Calculated properties

WC predicts that Pt3In5Al (P3m1) has an electronic density of states near the Fermi level (within about 0.2 eV) of 0.376 states/eV per atom.

PBEsol gives tetragonal FeCdSr₂O₄ (I4/mmm) (biaxially strained by -2.4% in the (100) plane) an electronic density of states near the Fermi level (within about 0.2 eV) of 0.499 states/eV per atom, a DOS spin polarization near EF of -65.69 %, a largest single-site spin moment (m_max) of 2.452 μB, a strain energy of 11.02 meV atom⁻¹ and an average in-plane normal stress (+ tensile, − compressive) of -5.060 GPa.

GW (G0W0 from PBE) gives La2SSe2 (P-6m2) (+2.4% biaxial strain in the (10-10) plane, other dimensions held) a calculated electronic band gap of 2.0 eV.

HSE06 gives trigonal GaSc₂N₃ (P3̄m1) (+1% (0001) biaxial strain, out-of-plane dimension fixed) a calculated lowest direct band-gap energy E_dir of 3.247 eV.

rigid-ion Morse (force field) predicts that α-quartz GeO₂ (P3₂21) (ε_[11̄00] = -1.5%, uniaxial) has a strain energy of 0.465 meV atom⁻¹ and a uniaxial stress (tension positive) of -0.589 GPa.

PBEsol predicts that hexagonal BiCu (P6₃/mmc) (ε_[11̄00] = +3.6%, uniaxial) (remark: without LO-TO splitting) has a highest phonon wavenumber at q = 0 (without LO–TO splitting) of 207 1/cm.

PBE+D3(BJ) gives monoclinic Sn₃HfS₃Se₅ (Pm) (biaxially strained by -2.25% in the (001) plane) a longest Se–neighbour distance in the first coordination sphere of 2.722 Å and a strain along the (001) plane normal of 1.942 %.

PBE predicts that monoclinic CoFe₂Mn (P2/m) (biaxially strained by +1% in the (001) plane) has an electronic density of states near the Fermi level (within about 0.2 eV) of 1.182 states/eV per atom, a DOS spin polarization near EF of 36.41 %, a largest single-site spin moment (m_max) of 2.320 μB, a strain energy of 2.016 meV atom⁻¹ and an average in-plane normal stress (+ tensile, − compressive) of 2.863 GPa.

PBE gives an ultrathin sheet of MoWTe₄ (uniaxial Δa/a0 = -1%, with a the shortest lattice vector) a work function φ of 4.3 eV.

PBE gives cubic W₈Ni₃Co (Pm3̄m) an E_f of 0.8 eV/atom.

r2SCAN predicts that rhombohedral Cr₂Te₃ (R3̄) has an electronic density of states near the Fermi level (within about 0.2 eV) of 0.236 states/eV per atom, a DOS spin polarization near EF of 74.42 % and a largest single-site spin moment (m_max) of 3.455 μB. Measurements on Cr2Te3 (trigonal, Cr-deficient NiAs-type, P-31c) find an ordered moment of 2.6 μB (for Cr, neutron diffraction).

PBE+D3(BJ) predicts that TaVO5 (P21/m) (+2.4% biaxial strain in the (001) plane) has a calculated electronic band gap of 1.7 eV.

PBEsol predicts that Sr2TiSnO6 (Pmm2) has an E_f of -2.8 eV/atom.

PBE predicts that monoclinic Ga₇P₄Sb₃ (Cm) (biaxially strained by -0.75% in the (001) plane) has a lattice parameter a of 13.52 Å, a unit-cell edge length b of 4.078 Å, a c-axis length of 12.33 Å, a calculated density of 4.800 g cm⁻³, a mean NN distance of 2.439 Å and a shortest Sb–neighbor distance in the first coordination shell of 2.602 Å.

PBEsol predicts that rhombohedral LaLuPCl (R3m) (in the LuYPCl lattice) has an electronic density of states near the Fermi level (within about 0.2 eV) of 0.430 states/eV per atom and a mean Fermi velocity ⟨vF⟩ of 5.642 10⁵ m/s.

r2SCAN gives trigonal Hf₃SnPb₂O₉ (P3̄m1) a calculated lowest direct band-gap energy E_dir of 2.593 eV.

HSE06 predicts that cubic FeNbP (F4̄3m) has a calculated lowest direct band-gap energy E_dir of 2.251 eV.

PET-MAD-S 1.6+D3(BJ) (machine-learned potential) predicts that orthorhombic Sb₂Te₃ (Pnma) has a volume of 34 Å³ per atom. As measured, Sb2Te3 (R-3m) has a volume of 31.24 Å³/atom (diffraction).

r2SCAN+rVV10 predicts that monoclinic PbSn₄Ge₃ (Pm) (remark: doubtful: it includes the strain energy of another functional's geometry) has an E_f of 0.1 eV/atom.

MACE-MPA-0 (machine-learned potential) gives Sr3HfTi2O9 (P-3m1) (+3% biaxial strain in the (0001) plane) a strain energy of 22.79 meV atom⁻¹ and an average in-plane normal stress (+ tensile, − compressive) of 9.184 GPa.

PBEsol predicts that Al4PSb3 (Pmm2) (+2% biaxial strain in the (001) plane, other dimensions held) (remark: doubtful) has a hole eff. mass (directional harmonic avg.) of 0.357 m0.

LDA gives rhombohedral GaS (R3̄m) an E_f of -0.8 eV/atom. As measured, GaS (P63/mmc) has a formation enthalpy of -209.3 kJ/mol (298 K).

PBEsol predicts that orthorhombic Re₃B (Cmcm) has a volume of 12 Å³ per atom. As measured, Re3B (Cmcm) has a volume of 12.21 Å³/atom (diffraction).

GW (G0W0 from PBE) gives Al2GaP2As (P3m1) (+3% biaxial strain in the (10-10) plane, other dimensions held) a calculated lowest direct band-gap energy E_dir of 1.528 eV.